Calculated properties

With DFT-r2SCAN, we obtain for NbNa3O4 (Fmm2) a theoretical density of 3.60 g/cm³, a decomposition energy ΔEd (compound minus competing phases) of 86 meV per atom and an atomization energy per atom of 4.98 eV per atom. Measurements on NbNa3O4 (cubic) find a density of 3.83 g/cm³.

Calculations on FeV4P (I422) with DFT-r2SCAN yield a formation energy of -0.4 eV per atom.

Calculations on NbO2I (Ama2) with DFT-HSE06 yield a calculated VBM–CBM gap of 1.6 eV.

Calculations on alpha-WB (I41/amd) with DFT-r2SCAN yield a formation energy of -0.4 eV per atom. In the lab, it shows a formation enthalpy of -71.1 kJ/mol (tetragonal, 298 K).

With DFT-r2SCAN, we obtain for Mg2CeC2 (P-3m1) a shear modulus μ of 79 GPa and an E of 193 GPa.

Calculations on OsLi2O3 (C2/m) with DFT-r2SCAN yield a V/N of 9 A^3/atom.

Calculations on LuAgTl (P-62m) with DFT-r2SCAN yield a magnetic moment per atom of 0.0 μ_B/atom.

Calculations on KNiBr3 (Pnma) with r²SCAN+U+rVV10 yield a formation energy of -1.2 eV per atom.

Calculations on Ir2EuP (R-3m) with DFT-r2SCAN yield a shear modulus μ of 77 GPa and an E of 200 GPa.

With DFT-r2SCAN, we obtain for Ni2HfSi2 (I4/mmm) a formation energy of -0.8 eV per atom.

With r²SCAN+U+rVV10, we obtain for hexagonal perovskite NiRbCl3 a highest magnetic moment on any atom of 1.67 μ_B, a saturation magnetisation μ_0M_s of 0.00 T and an energy gain of the FM state over the most stable alternative spin configuration of -7 meV per magnetic atom. In experiments on NiRbCl3 (P63/mmc), the ordered moment is 1.3 μB (for Ni, neutron diffraction).

With DFT-HSE06, we obtain for Cd3C2O5(CO3)2 (C2) a calculated VBM–CBM gap of 4.8 eV.

With DFT-HSE06, we obtain for rock-salt BiHo (remark: 4f levels left out) a calculated VBM–CBM gap of 0.0 eV. Experiment gives it a band gap of 0 eV (metallic, no gap).

Calculations on InPd2U2 (P4/mbm) with DFT-r2SCAN yield a theoretical density of 11.71 g/cm³, a decomposition energy ΔEd (compound minus competing phases) of 32 meV per atom, an atomization energy per atom of 4.76 eV per atom and a total DOS at the Fermi energy of 0.97 per eV per atom.

With optB86b-vdW, we obtain for CdSb4Te7 (P-3m1) a formation energy of -0.1 eV per atom.

Calculations on NaPH2 (Cmcm) with DFT-r2SCAN yield a formation energy of -0.2 eV per atom.